According to r2SCAN+rVV10, V_S⁰ (next to 2 Mo and 1 W) in monoclinic MoWSTe3 (Pm) (24-atom cell) has a mean outward shift of the defect site's first shell of neighbours of -0.007 Å and a largest shift of a host atom of 0.083 Å.
At the LDA level, monoclinic SnCd3Pb4Se8 (Pm) shows a theoretical gap between filled and empty levels of 0.115 eV.
According to r2SCAN, V_Ga⁰ in rhombohedral GaFeRuMn (R3m) (32-atom cell) has a density of states within about 0.4 eV of the Fermi level of 0.738 states/eV per atom, a spin polarisation near the Fermi level of 0.98 %, a net spin moment of the cell of 2.381 μB and a largest spin moment on one atom of 3.514 μB.
At the PET-OMat-S (machine-learned potential) level, trigonal MgSr2S3 (P-3m1) shows a bulk modulus of 54 GPa.
According to DD-r2SCANH, Al_O in tetragonal barium peroxide (1 in 32) (remark: doubtful: the run may have ended in a false, metastable or unconverged electronic or spin state) has a theoretical widest gap near the Fermi level of 2.979 eV and a theoretical gap between filled and empty levels of 0.000 eV.
At the r2SCAN level, MgB7 (Imma) shows a formation energy of -0.2 eV per atom.
At the AM05 level, triclinic SnHg2GeAs3P (P1) (remark: doubtful: it includes the strain energy of another functional's geometry) shows an energy of mixing from Hg2SnGeAs4 and Hg2SnGeP4 in the I-4 structure of 0.508 meV/atom.
At the r2SCAN+rVV10 level, the trigonal AlZnNi4Hf2 (10-10) surface (P-3m1) (7.0 Å film) shows a density of states within about 0.2 eV of the Fermi level of 0.545 states/eV per atom.
At the r2SCAN level, the (11-20) surface of rhombohedral vanadium aluminum carbide (V2AlC) (R3m) (4.3 Å film) shows a density of states within about 0.2 eV of the Fermi level of 0.403 states/eV per atom.
At the r2SCAN+SOC level, the (100) surface of SrAuP (I-4m2) (8.6 Å film) (remark: doubtful: it includes the strain energy of another functional's geometry) shows a surface energy of 1.0 J/m².
According to PBEsol, the (001) surface of MgTl2Cl4 (C2/m) (15.1 Å film) has a theoretical smallest direct gap of 3.559 eV.
According to HSE06, wolframite-type MgWO4 (P2/c) has a lattice constant a of 4.689 Å, a lattice constant b of 5.684 Å, a lattice constant c of 4.927 Å, a density of 6.882 g/cm³, a mean distance to the nearest neighbour of 1.872 Å and a mean distance from Mg to its 6 nearest neighbours of 2.099 Å. Experimentally, it has a = 4.689, b = 5.675, c = 4.929 Å (on the paper's own axes) and a density of 6.89 g/cm³.
At the r2SCAN+SOC level, Nb_La in orthorhombic Cu2La2O5 (Pbam) (1 in 8) (remark: doubtful: it includes the strain energy of another functional's geometry) shows a substitution energy of 2.5 eV.
According to evGW0@r2SCAN, monoclinic Zn2Cd2Mg3O7 (Cm) has a theoretical widest gap near the Fermi level of 2.127 eV and a theoretical gap between filled and empty levels of 2.127 eV.
At the PBEsol level, tetragonal PtRhScY (P4mm) shows a formation energy of -1.0 eV per atom.
At the r2SCAN level, the monoclinic Zn3CdSe2Te2 (010) surface (Cm) (10.5 Å film) shows an electron affinity of 3.7 eV.
According to PBEsol, trigonal Zn3NiRh2 (P-3m1) has a formation energy of -0.4 eV per atom.
At the rVV10 level, orthorhombic ReMo3S4Se4 (Imm2) (remark: doubtful: the average over energy may be far from the value at the Fermi level itself, and can even change the other way) shows a density of states within about 0.4 eV of the Fermi level of 0.260 states/eV per atom.
At the PBEsol level, Ge_As in monoclinic AsNbO4 (P2_1) (1 in 4) shows a net spin moment of the cell of 1 μB and a largest spin moment on one atom of 0.148 μB.
According to r2SCAN, the orthorhombic AlZn2Au2 (100) surface (Cmc2_1) (8.7 Å film) has a work function of 4.7 eV.
At the vdW-DF level, Sn_Ge (site 2 of 5) in monoclinic Ge5Si (P2_1) (1 in 20) (remark: doubtful: it includes the strain energy of another functional's geometry) shows a substitution energy of 0.3 eV.
At the r2SCAN+D3(BJ) level, monoclinic Ga2InTeSe2 (Cm) shows a formation energy of -0.6 eV per atom.
At the r2SCAN+rVV10 level, ZrNi2Si2 (P4/nmm) shows a density of states within about 0.2 eV of the Fermi level of 0.395 states/eV per atom.
According to HSE06, Cl_S in triclinic SnCsTe2S (P-1) (1 in 6) (remark: doubtful: it includes the strain energy of another functional's geometry) has a substitution energy of 0.1 eV.